Calculated properties

Within DFT-PBE, MnPtF6 in R-3 is found to have a max. atomic moment of 3.83 μ_B, a μ_0M_s of 0.00 T and a FM stabilisation energy against the most favourable competing order of -47 meV per magnetic atom. Within DFT-r2SCAN, trigonal EuPt₂Al₂ in P3̄m1, trigonal is found to have a max. atomic moment of 6.75 μ_B, a μ_0M_s of 0.00 T, a spin polarization ratio at the Fermi energy (absolute value) of 0.0 % and a FM stabilisation energy against the most favourable competing order of -5 meV per magnetic atom. Within DFT-r2SCAN, Sr2NiN2 in I4/mmm is found to have a max. atomic moment of 1.06 μ_B, a μ_0M_s of 0.00 T and a FM stabilisation energy against the most favourable competing order of -48 meV per magnetic atom. CdTi2Se4 in Fd-3m was studied in DFT-r2SCAN, where its max. atomic moment equals 0.87 μ_B and its spin polarization ratio at the Fermi energy (absolute value) equals 100 %. Within r²SCAN+rVV10, orthorhombic RbRu₃O₆ in Cmcm, orthorhombic is found to have a max. atomic moment of 1.07 μ_B, a μ_0M_s of 0.38 T, a spin polarization ratio at the Fermi energy (absolute value) of 100 % and a FM stabilisation energy against the most favourable competing order of 0.0 meV per magnetic atom. Within DFT-r2SCAN, monoclinic KCr₃S₅ in C2/m, monoclinic (remark: the magnetic order is undecided) is found to have a max. atomic moment of 2.77 μ_B, a μ_0M_s of 0.00 T and a FM stabilisation energy against the most favourable competing order of -16 meV per magnetic atom. monoclinic Cs₃Cr₃Bi₇As₂ in Cm, monoclinic was studied in DFT-r2SCAN, where its max. atomic moment equals 3.28 μ_B, its μ_0M_s equals 0.06 T, its spin polarization ratio at the Fermi energy (absolute value) equals 3 % and its FM stabilisation energy against the most favourable competing order equals -235 meV per magnetic atom. tetragonal WFeCo₄Ga₂ in I4₁/amd, tetragonal was studied in DFT-r2SCAN, where its max. atomic moment equals 3.09 μ_B, its μ_0M_s equals 0.97 T, its spin polarization ratio at the Fermi energy (absolute value) equals 100 % and its FM stabilisation energy against the most favourable competing order equals 108 meV per magnetic atom. Within DFT-r2SCAN, Cr23C6-type Fe₂₃B₆ is found to have a max. atomic moment of 3.08 μ_B, a μ_0M_s of 2.21 T, a spin polarization ratio at the Fermi energy (absolute value) of 37 % and a FM stabilisation energy against the most favourable competing order of 51 meV per magnetic atom. In the lab, it shows a saturation magnetisation of 1.7 T (298 K). Within r²SCAN+rVV10, monoclinic HfMoI₇ in Cm, monoclinic is found to have a max. atomic moment of 2.11 μ_B and a μ_0M_s of 0.00 T. Within DFT-r2SCAN, Yb2Si2O7 in C2/m is found to have a max. atomic moment of 0.95 μ_B. hexagonal Sr₅CdSn₃ in P6₃/mcm, hexagonal was studied in DFT-r2SCAN, where its max. atomic moment equals 0.06 μ_B, its μ_0M_s equals 0.02 T, its spin polarization ratio at the Fermi energy (absolute value) equals 3 % and its FM stabilisation energy against the most favourable competing order equals 0.3 meV per magnetic atom. Within DFT-r2SCAN, MnCo2B in Pnma is found to have a max. atomic moment of 3.04 μ_B, a μ_0M_s of 1.76 T and a spin polarization ratio at the Fermi energy (absolute value) of 42 %. Within r²SCAN+U, tetragonal Ce₂ThBr₁₀ in I4/mmm, tetragonal (remark: the magnetic order is undecided) is found to have a max. atomic moment of 1.00 μ_B, a μ_0M_s of 0.05 T and a FM stabilisation energy against the most favourable competing order of 0.0 meV per magnetic atom. Within DFT-r2SCAN, tetragonal CsNi₂S₂ in I4/mmm, tetragonal (remark: the magnetic order is undecided) is found to have a max. atomic moment of 0.95 μ_B, a μ_0M_s of 0.00 T, a spin polarization ratio at the Fermi energy (absolute value) of 0.0 % and a FM stabilisation energy against the most favourable competing order of -3 meV per magnetic atom. hexagonal Ag₂ReI₆ in P6̄2m, hexagonal was studied in r²SCAN+rVV10, where its max. atomic moment equals 1.90 μ_B, its μ_0M_s equals 0.00 T and its FM stabilisation energy against the most favourable competing order equals -13 meV per magnetic atom. Within DFT-HSE06, beta-Fe₂O(PO₄) is found to have a max. atomic moment of 3.84 μ_B, a μ_0M_s of 0.00 T and a FM stabilisation energy against the most favourable competing order of -47 meV per magnetic atom. Measurements on Fe2O(PO4) (Pnma) find an ordered moment of 4.22 μB (for Fe, the larger of two iron sites, at 12.1 K). Within r²SCAN+U, tetragonal Cs₂CaMnF₆ in P4/mmm, tetragonal is found to have a max. atomic moment of 4.24 μ_B, a μ_0M_s of 0.00 T and a FM stabilisation energy against the most favourable competing order of -12.9 meV per magnetic atom. Within DFT-r2SCAN, tetragonal FeCoNi₂ in I4̄, tetragonal is found to have a max. atomic moment of 3.01 μ_B, a μ_0M_s of 1.63 T, a spin polarization ratio at the Fermi energy (absolute value) of 62 % and a FM stabilisation energy against the most favourable competing order of 110 meV per magnetic atom. trigonal LiSrVF₆ in P3̄1c, trigonal was studied in r²SCAN+U (remark: the magnetic order is undecided), where its max. atomic moment equals 1.54 μ_B, its μ_0M_s equals 0.19 T and its FM stabilisation energy against the most favourable competing order equals 0.0 meV per magnetic atom. Within r²SCAN+rVV10, monoclinic NiFeOF₃ in C2/m, monoclinic is found to have a max. atomic moment of 3.81 μ_B, a μ_0M_s of 0.53 T and a FM stabilisation energy against the most favourable competing order of -105.2 meV per magnetic atom. Within DFT-r2SCAN, Yb2O3 in P-3m1 is found to have a max. atomic moment of 0.91 μ_B, a μ_0M_s of 0.00 T and a FM stabilisation energy against the most favourable competing order of -2 meV per magnetic atom. Measurements on Yb2O3 (Ia-3) find an ordered moment of 1.86 μB (for Yb, 1.25 K, site II). Within r²SCAN+rVV10, CrMnAs in P4/nmm is found to have a max. atomic moment of 3.95 μ_B, a μ_0M_s of 0.00 T, a spin polarization ratio at the Fermi energy (absolute value) of 0.0 % and a FM stabilisation energy against the most favourable competing order of -222 meV per magnetic atom. Experiment gives CrMnAs (P4/nmm) an ordered moment of 3.14 μB (Cu2Sb type, for Mn, M(II) site, mainly Mn). CrMoCl6 in P-31m was studied in DFT-HSE06, where its max. atomic moment equals 2.69 μ_B, its μ_0M_s equals 0.00 T and its FM stabilisation energy against the most favourable competing order equals -107 meV per magnetic atom.